Simulation summary

- Pb3Si [P3m1]: PBEsol density 7.738 g/cm³, mean distance to the nearest neighbour 2.753 Å, lattice constant a 4.525 Å, mean distance from the Pb site to its 4 nearest neighbours 2.881 Å
- L12 YIn3: r2SCAN density 7.310 g/cm³, mean distance to the nearest neighbour 3.265 Å, lattice constant a 4.617 Å, mean distance from the Y site to its 12 nearest neighbours 3.265 Å; vs expt.: a = 4.6 Å (diffraction)